TaCu3S3Te (space group R3m), +1% uniaxial strain parallel to [1-100] / HSE06 / lattice constant c 9.406 Å / density 5.393 g/cm³ / mean distance to the nearest neighbour 2.354 Å / shortest distance from Te to its first shell of neighbours 2.632 Å / longest distance from Te to its first shell of neighbours 2.654 Å / mean transverse strain -0.258 %
vysotskite (PdS) (space group P42/m), +1.2% uniaxial strain parallel to [100] / HSE06 / lattice constant c 6.594 Å / density 6.664 g/cm³ / mean distance to the nearest neighbour 2.328 Å / shortest distance from Pd to its first shell of neighbours 2.313 Å / longest distance from Pd to its first shell of neighbours 2.358 Å / mean transverse strain -0.395 % [experiment: unstrained PdS (B34, P42/m): density = 6.6 g/cm³; unstrained PdS (tetragonal, P42/m): a = 6.43, c = 6.63 Å]
InTa3Bi5 intermetallic (space group P6/mmm), biaxially strained by -1% in the (10-10) plane / r²SCAN / lattice constant c 8.905 Å / density 10.87 g/cm³ / mean distance to the nearest neighbour 3.047 Å / shortest distance from Bi to its first shell of neighbours 2.881 Å / longest distance from Bi to its first shell of neighbours 3.361 Å / strain normal to the (10-10) plane 0.589 %
Pd4Ag intermetallic (space group R-3m), -2% uniaxial strain parallel to [11-20] / r²SCAN / lattice constant c 34.58 Å / density 11.59 g/cm³ / mean distance to the nearest neighbour 2.726 Å / shortest distance from Pd to its first shell of neighbours 2.726 Å / longest distance from Pd to its first shell of neighbours 2.844 Å / mean transverse strain 0.723 %
C18H10Cl2N2O4 (space group P21/c), at 1.5 GPa / r2SCAN+D3(BJ) (remark: doubtful: two programs disagree under rVV10) / lattice constant c 17.49 Å
strontium aluminum oxide Sr3Al2O6 (space group I4/mmm), biaxially strained by +2.4% in the (100) plane / r²SCAN / lattice constant c 20.70 Å / density 4.707 g/cm³ / mean distance to the nearest neighbour 2.063 Å / shortest distance from Al to its first shell of neighbours 1.812 Å / longest distance from Al to its first shell of neighbours 1.947 Å / strain normal to the (100) plane -2.340 %
Ti2Co3Zn intermetallic (space group R-3m) / GGA-PBEsol (remark: doubtful) / lattice constant c 11.27 Å
ZrTaRu2 intermetallic (space group P4/mmm), +2.4% uniaxial strain parallel to [100] / r²SCAN / lattice constant c 6.468 Å / density 11.91 g/cm³ / mean distance to the nearest neighbour 2.757 Å / shortest distance from Ru to its first shell of neighbours 2.734 Å / longest distance from Ru to its first shell of neighbours 3.393 Å / mean transverse strain -1.117 %
HgF (space group I4/mmm), at 1.5 GPa / HSE06+D3 (remark: doubtful: two programs disagree under rev-vdW-DF2) / lattice constant c 10.98 Å / mean distance to the nearest neighbour 2.156 Å / shortest distance from F to its first shell of neighbours 2.156 Å / longest distance from F to its first shell of neighbours 2.156 Å [experiment: HgF (I4/mmm) at ambient pressure: a = 3.673, c = 10.884 Å]
Ba2KO6Br (space group R-3) / HSE06 (remark: doubtful: two programs disagree under PBEsol) / lattice constant c 14.45 Å
Zn3Ga2Se6 (space group R3), -1% biaxial strain in the (10-10) plane / r²SCAN / lattice constant c 19.16 Å / density 5.170 g/cm³ / mean distance to the nearest neighbour 2.402 Å / shortest distance from Ga to its first shell of neighbours 2.415 Å / longest distance from Ga to its first shell of neighbours 2.433 Å / strain normal to the (10-10) plane 0.735 %
barium titanium thallium oxide BaTi2TlO6 (space group Cm) / r²SCAN (remark: doubtful) / lattice constant c 6.433 Å / mean distance from the Tl site to its 6 nearest neighbours 2.665 Å
Ag3CuSe2 (space group R32), -1.5% biaxial strain in the (11-20) plane / r²SCAN / lattice constant c 8.218 Å / density 7.177 g/cm³ / mean distance to the nearest neighbour 2.506 Å / shortest distance from Se to its first shell of neighbours 2.286 Å / longest distance from Se to its first shell of neighbours 2.286 Å / strain normal to the (11-20) plane 2.104 % [experiment: unstrained Ag1.5Cu0.5Se (alloy, fcc, Fm-3m): density = 7.95 g/cm³ (523 K, X-ray diffraction)]
HfZr4Zn5 intermetallic (space group P4/mmm), -0.8% uniaxial strain parallel to [100] / r²SCAN / lattice constant c 16.64 Å / density 7.951 g/cm³ / mean distance to the nearest neighbour 2.862 Å / shortest distance from Zn to its first shell of neighbours 2.834 Å / longest distance from Zn to its first shell of neighbours 3.372 Å / mean transverse strain 0.315 %
scandium indium aluminum nitride Sc3InAlN5 (space group R3m), biaxially strained by +1.5% in the (10-10) plane / r²SCAN / lattice constant c 38.94 Å / density 5.090 g/cm³ / mean distance to the nearest neighbour 2.197 Å / shortest distance from In to its first shell of neighbours 2.286 Å / longest distance from In to its first shell of neighbours 2.323 Å / strain normal to the (10-10) plane -0.856 %
Co4Ga3Sn intermetallic (space group P4/mmm), +1.5% uniaxial strain parallel to [100] / r²SCAN / lattice constant c 12.02 Å / density 9.413 g/cm³ / mean distance to the nearest neighbour 2.500 Å / shortest distance from Sn to its first shell of neighbours 2.694 Å / longest distance from Sn to its first shell of neighbours 3.172 Å / mean transverse strain -0.487 %
Ag6SeO6 (space group R-3), biaxially strained by +2% in the (11-20) plane / r²SCAN / lattice constant c 6.612 Å / density 7.568 g/cm³ / mean distance to the nearest neighbour 1.997 Å / shortest distance from O to its first shell of neighbours 1.840 Å / longest distance from O to its first shell of neighbours 1.841 Å / strain normal to the (11-20) plane -2.660 %
NpAu2Ge2 (space group I4/mmm), +0.75% uniaxial strain along [100] / GGA-PBEsol (remark: not the ground state) / lattice constant c 10.64 Å / density 13.32 g/cm³ / mean distance to the nearest neighbour 2.640 Å / shortest distance from Au to its first shell of neighbours 2.584 Å / longest distance from Au to its first shell of neighbours 2.590 Å / mean transverse strain -0.262 %
Sn2PtS6 (space group P-3m1) / r2SCAN+D3(BJ) (remark: doubtful: two programs disagree under rev-vdW-DF2) / lattice constant c 17.06 Å
tin hafnium fluoride Sn2HfF8 (space group C2/m), biaxially strained by +1.5% in the (001) plane / rev-vdW-DF2 (remark: doubtful) / lattice constant c 4.962 Å
LuMn2Sn2 intermetallic (space group I4/mmm), biaxially strained by -1.5% in the (100) plane / GGA-PBEsol (remark: not the ground state) / lattice constant c 11.47 Å / density 8.678 g/cm³ / mean distance to the nearest neighbour 2.710 Å / shortest distance from Sn to its first shell of neighbours 2.574 Å / longest distance from Sn to its first shell of neighbours 2.720 Å / strain normal to the (100) plane 2.119 %
potassium thallium chloride KTlCl4 (space group I41/a), biaxially strained by +4.5% in the (100) plane / HSE06 / lattice constant c 16.41 Å / density 3.151 g/cm³ / mean distance to the nearest neighbour 2.584 Å / shortest distance from Cl to its first shell of neighbours 2.445 Å / longest distance from Cl to its first shell of neighbours 2.449 Å / strain normal to the (100) plane -3.954 % [experiment: unstrained KTlCl4 (I41/a): a = 6.892, c = 15.327 Å (diffraction)]
TlLi2AsS4 (space group I-42m), biaxially strained by +1.5% in the (100) plane / HSE06 / lattice constant c 8.464 Å / density 3.774 g/cm³ / mean distance to the nearest neighbour 2.384 Å / shortest distance from Tl to its first shell of neighbours 3.170 Å / longest distance from Tl to its first shell of neighbours 3.464 Å / strain normal to the (100) plane -1.296 %
HgCaPH (space group R-3m) / GGA-PBEsol (remark: doubtful) / lattice constant c 28.22 Å